Simulation summary

compound, symmetry, case, method, remark, result, observed
h-InO₃Tb, -, at the r2SCAN geometry, DD-r2SCANH, 4f levels left out, calculated band gap 4.5 eV, -
Cu3SbSe3, Pnma, -, r2SCAN+D4, -, lattice constant a 7.978 Å; lattice constant b 10.569 Å; lattice constant c 6.761 Å, "a = 7.987, b = 10.614, c = 6.837 Å (diffraction, on the paper's own axes)"
defect chalcopyrite Ga₂S₄Zn, -, -, vdW-DF-cx, -, volume 20 Å³ per atom, -
H4B2O4, P21/c, -, r2SCANh, -, calculated least direct gap 6.07 eV, -
CsCl-type IrLu, -, -, MS2, -, net moment 0.0 μB per atom, -
olivine-type LiNiO₄P, -, -, RPBE, the highest of several in any direction, LO phonon at Γ 1090 cm⁻¹, -
ClInS₄Sb₂, "C2/m, #12", -, DFT (PBE), -, energy of formation -0.5 eV per atom, -
CdGe₂Na₂Se₆, "Cc, #9", -, vdW-DF2, -, lattice constant a 7.752 Å; lattice constant b 13.714 Å; lattice constant c 12.704 Å; cell angle β 97.94 degrees, -
lithium zinc nitride (LiZnN), "F-43m, #216", -, PBE+D3, -, volume 9 Å³ per atom, volume = 9.67 Å³/atom (diffraction)
Rh, Fm-3m, -, r2SCAN+D3, -, lattice constant a 3.784 Å, a = 3.82 Å (fcc)
rutile O₂Sn, "P4₂/mnm, #136", -, vdW-DF-cx, -, bulk modulus 190 GPa, "bulk modulus = 200 GPa (cassiterite, isothermal)"
Heusler MnRu₂Si, "Fm-3m, #225", -, "MACE-MPA-0 (a learned potential that was trained on PBE), at its own relaxed structure and not DFT's", -, energy of formation -0.5 eV per atom, -